{"compound": "TaMoS4", "system": "2D slab, +4.5% biaxial strain in its plane", "method": "DFT-PBE", "near-Fermi-level density of states (DOS, window half-width ≈ 0.2 eV) [states/eV per atom]": 0.393, "E_strain [meV/atom]": 55.93, "mean in-plane stress (σxx + σyy)/2 (negative in compression) [N/m]": 5.891}
{"compound": "YAg", "space_group": "Pm-3m, cubic", "observed": "volume = 23.52 Å³/atom (diffraction)", "method": "DFT-r2SCAN", "mean atomic volume [Å^3/atom]": 23.8}
{"compound": "Ba2LaSbS6", "space_group": "Fm-3m", "method": "DFT (LDA)", "calculated minimum direct band gap [eV]": 0.332}
{"compound": "Cs3TaO8", "space_group": "I-42m", "system": "+3% biaxial strain in the (110) plane", "method": "GLLB-SC", "calculated minimum direct band gap [eV]": 6.009}
{"compound": "In5P3Bi2", "space_group": "I-4m2, tetragonal", "method": "DFT-PBE", "mean atomic volume [Å^3/atom]": 31.9}
{"compound": "ordered Hf0.25Zr0.75O2", "space_group": "Amm2, orthorhombic", "system": "-3% biaxial strain in the (001) plane", "method": "SevenNet-0 (machine-learned potential)", "E_strain [meV/atom]": 33.40, "average in-plane stress (tensile positive) [GPa]": -15.48}
{"compound": "Ge2Ga2Se5", "space_group": "P-3m1, trigonal", "method": "DFT (LDA)", "enthalpy of formation [eV atom⁻¹]": -0.35}
{"compound": "ordered Si0.5Ge2.5N4", "space_group": "Pm, monoclinic", "method": "B3LYP", "calculated minimum direct band gap [eV]": 4.490}
{"compound": "PbCdTe2", "space_group": "R3m, rhombohedral", "method": "DFT-PBE", "remark": "without LO-TO splitting", "maximum zone-center phonon frequency (no LO-TO splitting) [cm⁻¹]": 132}
{"compound": "HfW2TiSi4", "space_group": "Pm, monoclinic", "method": "DFT-PBEsol", "shortest Ti–neighbor distance in the first coordination shell [Å]": 2.595, "distance from titanium to the furthest atom in its first coordination sphere [Å]": 2.704}
{"compound": "Cu2MnSn", "space_group": "Ama2, orthorhombic", "system": "+1.5% uniaxial strain along [100]", "observed": "unstrained Cu2MnSn (L2_1, Fm-3m): saturation moment per atom = 1.03 μB", "method": "DFT-PBEsol", "remark": "not the ground state", "total magnetic moment per atom [μ_B/atom]": 0.69}
{"compound": "ordered Hf0.5Zr0.5N", "space_group": "P4/mmm, tetragonal", "method": "WC", "near-Fermi-level density of states (DOS, window half-width ≈ 0.2 eV) [states/eV per atom]": 0.301, "mean carrier speed at the Fermi energy [10⁵ m/s]": 10.39}
{"compound": "ZrTaAl4", "space_group": "Imma", "method": "DFT-PBE", "ρ_calc [g/cm3]": 6.139, "average nearest-neighbor distance [Å]": 2.783, "a [Å]": 4.044, "cell parameter along the b axis [Å]": 4.064, "lattice constant c [Å]": 25.02, "average of the 12 shortest interatomic distances from the Zr site [Å]": 2.950}
{"compound": "CsNdO2", "space_group": "I41/amd, tetragonal", "method": "MACE-MPA-0 (machine-learned potential)", "lowest zone-centre optic mode frequency (negative when imaginary) [cm⁻¹]": -267.1}
{"compound": "Mg3NiSi2O8", "space_group": "Pmc21, orthorhombic", "method": "DFT-r2SCAN", "total magnetic moment per atom [μ_B/atom]": 0.14}
{"compound": "Cs2SnBrClI4", "space_group": "I4mm, tetragonal", "system": "-1.5% biaxial strain in the (001) plane", "method": "DFT-r2SCAN", "calculated band-gap energy [eV]": 0.63}
{"compound": "PbMgS2", "space_group": "P3m1", "method": "rev-vdW-DF2", "directionally averaged hole effective mass (harmonic mean) [m₀]": 0.657}
{"compound": "RuPt2Ni", "space_group": "P4/mmm, tetragonal", "system": "-2.4% uniaxial strain along [110]", "method": "PET-OMAD-S (machine-learned potential)", "remark": "without LO-TO splitting", "maximum zone-center phonon frequency (no LO-TO splitting) [cm⁻¹]": 228}
{"compound": "GeBi2S4", "system": "sheet, on the lattice of GeBi2Se4", "method": "DFT-r2SCAN", "near-Fermi-level density of states (DOS, window half-width ≈ 0.2 eV) [states/eV per atom]": 0.212}
{"compound": "TaZrN2", "space_group": "P-6, hexagonal", "method": "DFT-PBEsol", "mean atomic volume [Å^3/atom]": 11.9}
{"compound": "InGa2P2As", "space_group": "I-4m2, tetragonal", "method": "HSE06@PBE", "calculated minimum direct band gap [eV]": 1.561}
{"compound": "Hf2SSe3", "system": "sheet, +3% biaxial strain in its plane", "method": "SCAN", "E_vac − E_VBM [eV]": 6.29}
{"compound": "gray antimony (Sb)", "system": "+2% biaxial strain in the (0001) plane", "observed": "unstrained Sb (R-3m): volume = 29.96 Å³/atom (4 K, diffraction)", "method": "DFT (LDA)", "mean atomic volume [Å^3/atom]": 30.3}
{"compound": "ordered Si0.125Ge0.875", "space_group": "Pmm2, orthorhombic", "system": "+2% biaxial strain in the (100) plane", "method": "DFT-r2SCAN", "E_strain [meV/atom]": 9.769, "average in-plane stress (tensile positive) [GPa]": 3.401}